BiPaO4 (I41/amd) was studied in r²SCAN, where its distance to the next valence band equals 0.00 eV. Within r²SCAN, Cs2RbGdF6 (P21/c) is found to have an energy above hull of 0.0 meV/atom, a cohesive energy of 4.67 eV/atom and a density of 4.53 g/cm³. Within r2SCAN+rVV10, InTe (R3m) is found to have a band centre from the valence band top (filled shells, Te 5p) of -2.80 eV. CsHgSbTe₃ (Cmc2₁, no. 36) was studied in r2SCAN+rVV10, where its hole mass (along a) equals 0.31 m_e, its hole mass (along c) equals 0.35 m_e and its hole mass (along b) equals 0.61 m_e. Within r2SCAN+rVV10, Ba₂RhBi₆ (P3̄m1, no. 164) is found to have an electrons per atom (filled shells, Ba 5p) of 6.0, a band centre from the Fermi level (filled shells, Ba 5p) of -14.24 eV, an electrons per atom (filled shells, Rh 4d) of 8.5, a band centre from the Fermi level (filled shells, Rh 4d) of -2.59 eV, an electrons per atom (filled shells, Bi 6s) of 1.9 and a band centre from the Fermi level (filled shells, Bi 6s) of -10.95 eV. Within r²SCAN, AlF₃ (Cmmm, no. 65) is found to have a shear modulus of 49.1 GPa, a Young's modulus of 125 GPa, a Poisson ratio of 0.27, a density of 2.81 g/cm³, a hydrostatic bulk modulus of 78.7 GPa and a universal anisotropy index of 2.1. When AlF3 (R-3c) is measured, the bulk modulus is 53.06 GPa (powder, 295 K, diamond-anvil X-ray diffraction). When AlF3 (trigonal, R-3c) is measured, the density is 3.1 g/cm³. Within r²SCAN, Mg₄Rh₂In₅ (P2/m, no. 10) is found to have a shear modulus of 20.2 GPa, a Young's modulus of 54.3 GPa, a Poisson ratio of 0.34, a density of 6.40 g/cm³, a hydrostatic bulk modulus of 57.8 GPa and a universal anisotropy index of 1.0. ordered PbTe₀.₈S₀.₂ (R3̄m, no. 166) was studied in r2SCAN+rVV10, where its energy above hull equals 14 meV/atom, its cohesive energy equals 3.37 eV/atom, its density equals 8.09 g/cm³ and its formation energy with spin-orbit coupling equals -0.419 eV/atom. Within r²SCAN, Ca2MnRh4Sb3 (P-4m2) is found to have a field gradient Vzz (Ca) of 0.81 ×10²¹ V/m², a field gradient's asymmetry (Ca) of 0.36, a quadrupole coupling size (Ca) of 0.795 MHz, a highest NQR line (Ca) of 0.168 MHz, a field gradient Vzz (Mn) of 2.00 ×10²¹ V/m² and a field gradient's asymmetry (Mn) of 0.00. Within r²SCAN, Ba2RhTiO6 (Fm-3m) is found to have a mean Bader basin volume (Ba) of 20.2 Å³, a mean Bader basin volume (Rh) of 10.7 Å³, a mean Bader basin volume (Ti) of 7.0 Å³ and a mean Bader basin volume (O) of 11.6 Å³. C₁₄H₁₅NO₇ (P2₁, no. 4) was studied in r2SCAN+rVV10, where its mean electron effective mass equals 4.40 electron masses. YNiCu4 (P-6m2) was studied in r²SCAN, where its permittivity at 633 nm (ε1) equals -6.5 and its permittivity at 633 nm (ε2) equals 16.